GW (G₀W₀@PBE) gives AlBN₂ (P3m1) (-1.5% uniaxial strain along [1-100]) a calculated band gap of 5.47 eV.
In the lab, unstrained GeO2 (rutile, P42/mnm) shows a band gap of 4.68 eV (10 K, optical absorption). LAK predicts that germania (P4₂/mnm) (on the lattice of OsO2) has a calculated band gap of 0.52 eV.
In the lab, C (Fd-3m) shows a band gap of 5.4 eV (diamond, 300 K). PBE0@PBE predicts that cubic diamond (carbon) has a calculated band gap of 5.92 eV.
Measurements on Ga0.5In0.5P (alloy, F-43m) find a band gap of 1.9 eV (298 K, direct, random alloy (disordered Ga/In)). AM05 gives CuAu-ordered InGaP2 (P-4m2) a calculated band gap of 0.99 eV.
In experiments on unstrained ZnS (β, F-43m), the band gap is 3.6 eV (0 K). GW (G₀W₀@PBE) predicts that zinc-blende ZnS (+2.25% shear strain between [001] and [110]) has a calculated band gap of 3.32 eV.
Experiment gives BaSe (Fm-3m) a band gap of 3.7 eV. HSE06@PBE gives rock-salt barium selenide a calculated band gap of 2.71 eV.
HSE06 predicts that antiperovskite Ca₃PbO (Pm3̄m) has a calculated band gap of 0.39 eV.
r2SCAN gives LaAl₂Ga₂ (P3̄m1) a calculated band gap of 0.00 eV.
When CaSb2O6 (P-31m) is measured, the band gap is 3.6 eV (layered structure). PBEsol gives PbSb2O6-type calcium metaantimonate a calculated band gap of 2.81 eV.
Measurements on BaS (Fm-3m) find a band gap of 4.0 eV. PBE+D3 predicts that rock-salt barium sulfide has a calculated band gap of 2.33 eV.
Experimentally, RbI (Fm-3m) has a band gap of 6.24 eV (from Wannier series limit, n=1 and 2 lines, optical exciton series). PBE0@PBE predicts that rock-salt RbI (Fm-3m) has a calculated band gap of 5.62 eV.
PBE predicts that ordered AlSb₀.₅P₀.₅ (P4̄m2) has a calculated band gap of 0.62 eV.
In experiments on KF (Fm-3m), the optical gap is 9.8 eV (lowest absorption peak). HSE06@PBE gives carobbiite (potassium fluoride) a calculated band gap of 8.41 eV.
Experimentally, LaTe (NaCl type, Fm-3m) has a band gap of 0 eV (a metal, no gap). r2SCAN gives lanthanum monotelluride (P6₃/mmc) a calculated band gap of 0.00 eV.
HSE06 predicts that tetragonal PTO (P4mm) (-2.4% biaxial strain in the (001) plane, other dimensions held) has a calculated band gap of 2.79 eV.
LDA predicts that SrPd5 (P6/mmm) has a calculated band gap of 0.00 eV.
Experiment gives RbYS2 (R-3m) a band gap of 4.04 eV (doped, band edge in photoluminescence excitation). PBEsol gives RbYS2 (R-3m) (-2% biaxial strain in the (0001) plane) a calculated band gap of 2.00 eV.
When BN (phase not stated) at ambient pressure is measured, the band gap is 6.4 eV (300 K, indirect). GW (G₀W₀@PBE) gives w-boron nitride (at 4 GPa) a calculated band gap of 6.70 eV.
GW (G₀W₀@PBE) gives FeSeS (P2/m) (1 + 1 superlattice) a calculated band gap of 0.48 eV.
In experiments on unstrained CuGaO2 (R-3m), the band gap is 2.55 eV (powder, optical absorption). GLLB-SC gives delafossite CuGaO2 (R-3m) (+2% biaxial strain in the (0001) plane, other dimensions held) a calculated band gap of 1.93 eV.
In experiments on ZnSe0.5Te0.5 (alloy, F-43m), the band gap is 2.3 eV. PBE predicts that ordered ZnSe₀.₅Te₀.₅ (P4̄m2) has a calculated band gap of 0.89 eV.
Measurements on Ir (Fm-3m) find a band gap of 0 eV (fcc, a metal, no gap). PW91 predicts that face-centered cubic iridium has a calculated band gap of 0.00 eV.
PBE predicts that ordered Nb₀.₅Ta₀.₅Mo (Fm3̄m) has a calculated band gap of 0.00 eV.
GW (G₀W₀@PBE) gives ScInAlN₃ (P3m1) (on the lattice of ScInGaN3) a calculated band gap of 2.79 eV.
PBEsol gives MgTiS₃ (R3̄) a calculated band gap of 0.76 eV.
When unstrained HfZn2 (cubic Laves, MgCu2 type, Fd-3m) is measured, the band gap is 0 eV (a metal, no gap). PBEsol gives C15 HfZn₂ (+0.8% biaxial strain in the (001) plane) a calculated band gap of 0.00 eV.
When BeSe (F-43m) is measured, the band gap is 4.0 eV. PBE0@PBE gives B3 beryllium selenide a calculated band gap of 4.11 eV.
When unstrained PtS (P42/mmc) is measured, the optical gap is 0.8 eV (298 K). GW (G₀W₀@PBE) gives platinum(II) sulfide (P4₂/mmc) (-1.5% uniaxial strain along [001]) a calculated band gap of 1.19 eV.
When YCo3B2 (P6/mmm) is measured, the band gap is 0 eV (a metal, no gap). WC predicts that YCo₃B₂ (P6/mmm) has a calculated band gap of 0.00 eV.
In the lab, unstrained BP (adamantine, F-43m) shows a band gap of 2.0 eV (300 K). optB88-vdW gives cubic boron phosphide (+2.25% shear strain between [110] and [001]) a calculated band gap of 1.36 eV.
HSE06 predicts that NaAsCO (R3m) has a calculated band gap of 3.65 eV.
PW91 gives gold(I) sulfide (Pn3̄m) a calculated band gap of 1.85 eV.